Zn2HgS2Te [I-4m2], 6 GPa by HSE06 => calculated electronic band gap 1.54 eV
As2S2Se [R3m], in the unit cell of Sb2S2Se by vdW-DF => calculated electronic band gap 0.31 eV [measured: unstrained As2S2Se (amorphous): optical gap 2.1 eV]
TaNbCo4 [P63mc] by HSE12s => calculated electronic band gap 0.00 eV
HfTiPtS6 [Cm] by HISS => calculated electronic band gap 1.86 eV
Ta5WRu6 [Immm] by PBEsol => calculated electronic band gap 0.00 eV
V2TaMn3 [P4/mmm] by MN12-L => calculated electronic band gap 0.00 eV
In2Tl2Al3Bi7 [R3m] by HSE06 => calculated electronic band gap 0.00 eV
ordered SnSe0.5Te0.5 [Pmn21] by SCAN => calculated electronic band gap 0.47 eV
Sc6FeAg2 [Amm2], +0.8% (010) biaxial strain by LDA => calculated electronic band gap 0.00 eV
CaSiN2 (calcium silicon nitride) [I-42d] by HSE06 => calculated electronic band gap 5.41 eV [measured: CaSiN2 (Pbca): optical gap 4.5 eV (at an unstated temperature, by diffuse reflectance)]
La3YAu4Sn4 [C2/m] by HSE06 => calculated electronic band gap 0.00 eV
CdV2Se4 [C2/m] by HSE06 => calculated electronic band gap 0.00 eV